GeO₂ [C2/c] by PBE => calculated band gap 3.29 eV [experiment: GeO2 (rutile, P42/mnm): band gap 4.68 eV (10 K, optical absorption)]
LiAgCl₂ [P3m1] by PBE (remark: doubtful) => hole mass (harmonic mean over directions) 2.287 m_e